According to DFT (r2SCAN), tetragonal Pb2CdSSe2 (space group I4mm, No. 107) ((001)-plane biaxial strain: +0.8%) has a lattice constant a of 4.281 Å, a lattice constant c of 17.64 Å, a density of 7.365 g/cm³, a mean distance to the nearest neighbour of 2.783 Å, a shortest distance from Pb to its first shell of neighbours of 2.868 Å and a longest distance from Pb to its first shell of neighbours of 3.260 Å. According to DFT (PBEsol), trigonal Ni5Al3 (space group P3m1, No. 156) (nonmagnetic calculation) has a lattice constant a of 2.638 Å, a lattice constant c of 15.78 Å, a density of 6.535 g/cm³ and a mean distance to the nearest neighbour of 2.431 Å. Experimentally, Ni5Al3 (Cmmm) has a density of 6.7 g/cm³. According to DFT (r2SCAN), tetragonal Sc5P4S (space group I4/mmm, No. 139) (under 3 GPa) has a lattice constant a of 3.712 Å, a lattice constant c of 26.23 Å, a density of 3.498 g/cm³, a mean distance to the nearest neighbour of 2.597 Å, a shortest distance from Sc to its first shell of neighbours of 2.585 Å and a longest distance from Sc to its first shell of neighbours of 2.665 Å. At the HSE06+D3 level, triclinic C11H12FIN4O3 (space group P1, No. 1) shows a lattice constant a of 5.564 Å, a lattice constant b of 6.891 Å, a lattice constant c of 9.023 Å, a density of 2.019 g/cm³ and a mean distance to the nearest neighbour of 1.175 Å. Experimentally, it has a = 5.26, b = 7.157, c = 9.013 Å (single crystal, 293 K, single-crystal X-ray diffraction, on the paper's own axes).